Simulation summary

compound, symmetry, system, measured, theory, remark, E_f [eV/atom]
MgO4Se, #82, -, MgO4Se (phase not stated): formation enthalpy -968.51 kJ/mol (298 K), DFT (LDA), -, -1.6
Au-Cu compound AuCu3, #139, -, "AuCu3 (phase not stated): formation enthalpy -6.84 kcal/mol, or -0.0742 eV/atom (298.15 K)", DFT (PBEsol), -, 0.0
hafnium rhodium antimonide Hf5RhSb2, #140, -, -, DFT (r2SCAN), -, -0.6
CdHg4Se2Te3, I-4m2, -, -, DFT (PBEsol), -, -0.2
cesium magnesium phosphide Cs4MgP2, #166, -, -, PET-OMAD-S+D3(BJ) (machine-learned potential), -, -0.4
yttrium copper oxide Y2Cu2O5, #12, -, "Y2Cu2O5 (Pna21): formation enthalpy -2210 kJ/mol (powder, 298.15 K)", DFT (LDA), doubtful: it includes the strain energy of another functional's geometry, -2.5
Cs3K2NaP3H3, R3, -, -, DFT (PBEsol), -, -0.3
BaPt2CuGa4, R-3m, -, -, DFT (r2SCAN), -, -0.6
Ba-Pt-Al compound BaPt2Al2, #129, -, -, MACE-MPA-0 (machine-learned potential), -, -0.9
F8SiZn2, #12, -, -, hybrid DFT (HSE06), -, -2.8
strontium magnesium hydride Sr2MgH6, #164, -, -, DFT (LDA), -, -0.6
In2AsSb, P4/nmm, -, -, DFT (PBEsol), -, 0.0
CuAg3, P63/mmc, -, -, DFT (PBEsol), -, 0.1
Au-Cu compound Au6Cu5, #71, -, -, r²SCAN+SOC, doubtful: it includes the strain energy of another functional's geometry, 0.0
ordered Al0.6In0.4P0.6Sb0.4, #44, -, -, PBEsol+D3(BJ), doubtful: it includes the strain energy of another functional's geometry, -0.2
RhMn3Te8, R-3m, "sheet, 1 layer", -, r²SCAN+rVV10, -, -0.3
zirconium gallium silicide Zr4GaSi, #124, -, -, hybrid DFT (HSE06), doubtful: it includes the strain energy of another functional's geometry, -0.7
Ti2W2C3, C2/m, -, -, SOGGA, doubtful: it includes the strain energy of another functional's geometry, -0.6
La-Sc-Ga compound LaScGa2, #225, -, -, hybrid DFT (HSE06), doubtful: it includes the strain energy of another functional's geometry, -0.6
ordered MoS0.5Te0.75Se0.75, #6, -, -, r²SCAN+rVV10+SOC, -, -0.6
Hf-Ag compound HfAg, #129, -, -, r²SCAN+SOC, -, -0.1
zinc indium sulfide Zn2In2S5, #160, -, -, PBEsol+D3(BJ), -, -0.7
Ir-Rh-Co compound IrRh5Co8, #5, -, -, DFT (PBEsol), -, 0.1
gold tin antimonide AuSn4Sb3, #31, -, -, rMS-RPBEl, doubtful: it includes the strain energy of another functional's geometry, 0.0